Calculated properties

We ran GGA-PBE on a sheet of Zr2MoTiSe8 and found that its near-EF spin polarization is 13.02 % and its largest atomic spin magnetic moment is 0.353 μB.
We ran GGA-PBE on MnGeO4 (Cmmm, #65) (sheared by +4.5% between the [001] and [010] axes) and found that its net magnetization is 0.00 μ_B/atom.
We ran GGA-PBE on rock-salt LaS (Fm-3m) and found that its heat of formation is -2.17 eV/atom. In experiments on it, the formation enthalpy is -456 kJ/mol, or -2.363 eV/atom (298 K).
When ordered AlP0.25Sb0.75 (Pmm2, #25) (-1% equibiaxial strain in (001)) is calculated with GGA-PBEsol, the mean atomic volume is 26.6 Å³ per atom.
We ran PET-OMat-S (machine-learned potential) on PdSeO4 (C2/c) (+1.2% shear strain between [100] and [010]) and found that its strain energy is 0.172 meV/atom and its shear component of the stress tensor is 0.267 GPa.
We ran GGA-PBEsol on NbW2Mo3 (C2/m, #12) ((001) biaxial strain, ε∥ = +1.6%, ε⊥ = 0) and found that its electronic density of states near the Fermi level (within about 0.2 eV) is 0.488 states/eV per atom.
We ran GGA-PBEsol on Hg2Zn3S4Se (Imm2, #44) and found that its hole eff. mass (directional harmonic avg.) is 0.174 mₑ.
When Cs2FBr (R-3m, #166) (lattice fixed to that of Cs2FCl) is calculated with HSE06@PBE, the calculated minimum vertical band gap is 5.694 eV.
When a sheet of cadmium iodide is calculated with r²SCAN, the effective mass of electrons is 0.48 mₑ.
We ran GGA-PBEsol on ordered Si0.5Ge0.5 (P3m1, #156) (ε_[0001] = -1%, uniaxial) (remark: without LO-TO splitting) and found that its highest optical phonon frequency at Γ is 479 cm⁻¹. In the lab, Si0.5Ge0.5 (diamond-type random alloy, Fd-3m) shows a highest zone-centre phonon of 490 cm⁻¹ (film, 300 K, Raman scattering).
When NiAl3 (C2/m) is calculated with PET-OMat-S (machine-learned potential), the mean atomic volume is 14.1 Å³ per atom.
We ran GGA-PBEsol on ordered ZnS0.75Te0.25 (Cm, #8) (remark: doubtful) and found that its hole eff. mass (directional harmonic avg.) is 0.323 mₑ.
When ScGe2SbTe5 (P3m1, #156) (ε_[11-20] = +0.5%, uniaxial) is calculated with PBE+D2, the effective mass of electrons is 0.42 mₑ.
When CoCu2Ag3In6 (P2/m) is calculated with GGA-PBE, the theoretical density is 7.881 g cm⁻³, the average nearest-neighbour interatomic distance is 2.736 angstrom, the a is 5.491 angstrom, the unit-cell edge length b is 9.313 angstrom, the lattice parameter c is 5.647 angstrom and the conventional-cell β is 119.0 deg.
When Ag6STeI2 (C2, #5) (ε = -2.25% along [001], all other strain components zero) is calculated with PBE0@PBE, the calculated band gap is 1.98 eV.
We ran DFT-LDA on a sheet of InGa5Te6 (strained +2.4% along both in-plane axes) and found that its calculated band gap is 1.31 eV.
We ran GGA-PBEsol on BaAl2HfO6 (P21/m) and found that its theoretical density is 5.651 g cm⁻³, its average nearest-neighbour interatomic distance is 1.869 angstrom, its a is 5.311 angstrom, its unit-cell edge length b is 9.595 angstrom, its lattice parameter c is 5.371 angstrom and its conventional-cell β is 90.18 deg.
When SrCu2Ga (R-3m, #166) is calculated with PET-MAD-S 1.6 (machine-learned potential), the mean atomic volume is 20.7 Å³ per atom. When it is measured, the volume is 20.96 Å³/atom (diffraction).
When PtSnS2Se2 (P3m1, #156) is calculated with GW (G0W0@PBE), the calculated band gap is 0.50 eV.
When Hf2ZrTi2N5 (R-3m, #166) (ε_[0001] = +0.75%, uniaxial) is calculated with GGA-PBE, the mean strain normal to the load axis is -0.216 %.
We ran GGA-PBE on In2AlP2As (P3m1, #156) (P = 1 GPa) and found that its lowest Γ-point phonon frequency excluding acoustic modes (imaginary reported as negative) is 50.12 cm⁻¹.
We ran GGA-PBE on Mg2Sn (Fm-3m) (on the lattice of Mg2Ge) (remark: doubtful) and found that its electronic density of states near the Fermi level (within about 0.2 eV) is 0.070 states/eV per atom.
When rock-salt PbSe (Fm-3m) is calculated with r²SCAN+rVV10, the mean atomic volume is 29.0 Å³ per atom. Experiment gives PbSe (Fm-3m) a volume of 28.67 Å³/atom (298 K, diffraction).
When VCl2 (C2/m) (-2% biaxial strain in the (001) plane) is calculated with PET-OMat-S+D3(BJ) (machine-learned potential) (remark: doubtful: it relaxed to a cell whose proportions differ from the given one's by over 8%), the strain energy is 4.389 meV/atom and the mean biaxial stress (tension positive) is -1.861 GPa.
When NiCuZn2 (Pmmm, #47) ((010) biaxial strain, ε∥ = +2.4%, ε⊥ = 0) is calculated with GGA-PBE, the lowest Γ-point phonon frequency excluding acoustic modes (imaginary reported as negative) is 119.6 cm⁻¹.
When dipotassium disulfide (P-62m, #189) is calculated with AM05, the heat of formation is -1.03 eV/atom. When it is measured, the formation enthalpy is -432 kJ/mol for K2S2 (powder, 298.15 K, National Bureau of Standards selected value from evaluated thermochemical measurements).
We ran HSE06@PBE on a sheet of molybdenum(VI) oxide (strained +0.5% along both in-plane axes) and found that its calculated minimum vertical band gap is 4.238 eV.
We ran AM05 on NaKNb2O6 (R3) (remark: doubtful) and found that its hole eff. mass (directional harmonic avg.) is 1.637 mₑ.
We ran GFN1-xTB (tight binding) on Ga6N5P (P3m1, #156) (+2% equibiaxial strain in (0001)) and found that its mean atomic volume is 15.1 Å³ per atom.
We ran GGA-PBE on NaAgSe (P4/nmm) (+0.75% biaxial strain in the (001) plane) and found that its mean atomic volume is 22.8 Å³ per atom.
We ran HSE06@PBE on WMoS3Te (P3m1, #156) ((0001) biaxial strain, ε∥ = -4.5%, ε⊥ = 0) and found that its calculated minimum vertical band gap is 1.405 eV.
We ran GGA-PBEsol on TaSiC2 (P3m1) and found that its mean atomic volume is 12.1 Å³ per atom.